How well do first-principles methods describe EuGa2Se4 (Fddd)?

### Volume
| source | value | notes |
|---|---|---|
| revPBE | 28.21 Å³/atom | calculated |
| r2SCAN+D4 | 26.02 Å³/atom | calculated |
| RPBE | 28.66 Å³/atom | calculated |
| PBE0 | 26.92 Å³/atom | calculated |
| vdW-DF2 | 29.25 Å³/atom | calculated |
| DFT-LDA | 24.23 Å³/atom | calculated |
| r2SCAN0 | 26.61 Å³/atom | calculated |
| DFT (PBE) | 27 Å³/atom | calculated |
| rVV10 | 26.94 Å³/atom | calculated |
| DFT (PBEsol) | 25.21 Å³/atom | calculated |
| vdW-DF-cx | 25.43 Å³/atom | calculated |
| r2SCAN+rVV10 | 25.87 Å³/atom | calculated |
| hybrid DFT (HSE06) | 26.97 Å³/atom | calculated |
| DFT (r2SCAN) | 26.42 Å³/atom | calculated |
| lab | 26.18 Å³/atom | diffraction |